DFT results

[evGW0@r2SCAN] Rb2AuLiSe2 in C2/m: calculated bandgap energy = 3.69 eV
[TASK] AlGaIn₂SbP₃ in P1, No. 1: calculated bandgap energy = 1.73 eV
[HSE12] AlCoRu in Cmcm, No. 63: calculated bandgap energy = 0.00 eV
[HSE06+D3(BJ)] Ti3Se2 in I4/mmm: calculated bandgap energy = 0.00 eV
[PBE0] HgMgS₂ in Cm, No. 8: calculated bandgap energy = 3.07 eV
[AM05] Cd₂MgBeTe₄ in Cm, No. 8: calculated bandgap energy = 1.39 eV
[mBEEF] ZrNbRe2 in P4/mmm, +2.25% shear strain between [100] and [001]: calculated bandgap energy = 0.00 eV
[HSE06] gallium orthovanadate in Cmcm, No. 63: calculated bandgap energy = 4.77 eV
[r²SCAN] ditantalum pentoxide in Pmmn, No. 59, (001) in-plane biaxial strain of +1.5%: calculated bandgap energy = 2.65 eV [experimental value: unstrained Ta2O5 (phase not stated): band gap = 4.0 eV]
[DD-RSH-CAM] A-lanthanum sesquioxide, under uniaxial strain of +1% in the [1-100] direction: calculated bandgap energy = 6.29 eV [experimental value: unstrained La2O3 (P-3m1): band gap = 5.4 eV (single crystal, optical absorption edge)]
[HSE06] In₄GaAs₅ in Cm, No. 8: calculated bandgap energy = 0.50 eV [experimental value: In0.8Ga0.2As (alloy, zinc blende, F-43m): band gap = 0.56 eV (film, 77 K, photoluminescence)]
[optB86b-vdW] Sr₂CN₂BrI in Cm, No. 8, at the lattice parameters of Ba₂CN₂BrI: calculated bandgap energy = 3.45 eV